First-principles data

| Compound | Symmetry | Case | expt. | Theory | Remark | Result |
|---|---|---|---|---|---|---|
| Hg4Ti6Ta4O25 | P-1 | - | - | r2SCAN+U | - | E_f -2.72 eV/atom |
| YICl2 | Cmcm | - | - | the study of doping limits (r2SCAN+rVV10, against HSE06's band edges) | - | E_pin(p-type) − E_VBM 0.64 eV; n-type doping limit below the conduction band minimum -0.82 eV |
| Tm2SbTe3 | P-4m2 | - | - | r2SCAN+rVV10 | - | E_f -1.25 eV/atom |
| Ca3BiCuTi3O12 | P1 | - | - | r²SCAN | - | site magnetic moment (max.) 1.00 Bohr magnetons; magnetic polarization J 0.00 T; energy change from FM to the most stable non-FM ordering -43 meV per magnetic atom |
| ZrNiAs | P-6m2 | - | - | OFR2 | - | computed band-gap energy 0.00 eV |
| LiIn2GaSb2Te2 | P-4m2 | (001) facet | - | r2SCAN+rVV10 | - | ionization potential 4.30 eV |
| cubic gallium mononitride | - | - | GaN (P63mc): volume = 11.52 Å³/atom (diffraction) | r²SCAN | - | average volume per atom 11.4 A^3/atom |
| Ga5IrSi3O15 | P21/m | (001) facet | - | r²SCAN | - | ionization potential 6.63 eV |
| Zr5Ge4 | P41212 | (100) surface | - | r²SCAN | - | WF 3.96 eV |
| Zr4CAs | Cmc21 | (130) facet | - | r²SCAN | - | WF 3.61 eV |
| Al3O3N | R-3m | - | - | r²SCAN | - | STH level depth 2.11 eV; stabilisation energy of the self-trapped hole relative to the delocalised hole 0.80 eV |
| Y3Ga2 | P4/mbm | elements: metals | - | r²SCAN | - | ΔE for the lowest-energy site swap of two unlike atoms 2.08 eV |
| Mg31Pd2Zr15O64 | P1 | - | - | HSE | - | computed SOC-corrected band gap 2.59 eV |
| Fe2CoB2 | P4/mbm | - | - | r²SCAN | - | E_f -0.24 eV/atom |
| sodium digermanate | Pbca | - | - | r²SCAN | - | magnetic moment 0.00 μ_B/atom |
| Sm2HfN3 | C2/c | (131) facet | - | r²SCAN | on (131), with the saddle 0.49 eV below the gas | activation barrier Ea for dissociative adsorption of NH3(g) calculated with the r2SCAN functional 0.00 eV |